{"compound": "rutile chromium(IV) oxide", "space_group": "P42/mnm, No. 136", "method": "GGA-PBE", "volume per atom [Å³/atom]": 9.6, "experiment": "volume 9.50 Å³/atom (diffraction)"}
{"compound": "potassium indium selenide (KInSe2)", "space_group": "C2/c, No. 15", "method": "AM05", "volume per atom [Å³/atom]": 32.4, "experiment": "volume 31.17 Å³/atom (diffraction)"}
{"compound": "B3 Ba6 S12 Sb1", "space_group": "P21/c, No. 14", "method": "HSE", "volume per atom [Å³/atom]": 26.1, "experiment": "volume 25.59 Å³/atom (293 K, diffraction)"}
{"compound": "ferroelectric sodium nitrite", "method": "HSE", "volume per atom [Å³/atom]": 13.5, "experiment": "volume 13.83 Å³/atom (diffraction)"}
{"compound": "niobium(V) iodide", "space_group": "P-1, No. 2", "method": "SCAN", "volume per atom [Å³/atom]": 40.9, "experiment": "volume 37.95 Å³/atom (diffraction)"}
{"compound": "bismuth oxyselenide", "space_group": "I4/mmm, No. 139", "method": "GGA-PBEsol", "volume per atom [Å³/atom]": 18.2, "experiment": "volume 18.49 Å³/atom (diffraction)"}
{"compound": "Sc5Pb3 intermetallic", "space_group": "P63/mcm, No. 193", "method": "rev-vdW-DF2", "volume per atom [Å³/atom]": 24.0, "experiment": "volume 23.90 Å³/atom (diffraction)"}
{"compound": "Cd1 Cs2 Ge3 S8", "space_group": "P212121, No. 19", "method": "HSEsol", "volume per atom [Å³/atom]": 29.1, "experiment": "volume 28.32 Å³/atom (293 K, diffraction)"}
{"compound": "HoPt3 intermetallic", "space_group": "Pm-3m, No. 221", "method": "optB88-vdW", "volume per atom [Å³/atom]": 17.4, "experiment": "volume 16.71 Å³/atom (diffraction)"}
{"compound": "delafossite copper(I) gallium oxide", "space_group": "R-3m, No. 166", "method": "rev-vdW-DF2", "volume per atom [Å³/atom]": 11.2, "experiment": "volume 11.32 Å³/atom (diffraction)"}
{"compound": "inverse Heusler Fe2CoSi", "space_group": "F-43m, No. 216", "method": "OFR2", "volume per atom [Å³/atom]": 10.7}
{"compound": "Ti2AlC MAX phase", "space_group": "P63/mmc, No. 194", "method": "revPBE+D3", "volume per atom [Å³/atom]": 13.2}
{"compound": "barium yttrium indium selenide (Ba2YInSe5)", "space_group": "Cmc21, No. 36", "method": "RPBE", "volume per atom [Å³/atom]": 32.4, "experiment": "volume 29.37 Å³/atom (153 K, diffraction)"}
{"compound": "Cd1 Eu1 Ge1 Se4", "space_group": "Ama2, No. 40", "method": "optB88-vdW", "volume per atom [Å³/atom]": 27.4}
{"compound": "osmium ditelluride", "space_group": "Pa-3, No. 205", "method": "r²SCANh", "volume per atom [Å³/atom]": 22.0, "experiment": "volume 21.81 Å³/atom (diffraction)"}
{"compound": "D022 tantalum trialuminide", "space_group": "I4/mmm, No. 139", "method": "r²SCAN+rVV10", "volume per atom [Å³/atom]": 15.6, "experiment": "volume 15.75 Å³/atom (293 K, diffraction)"}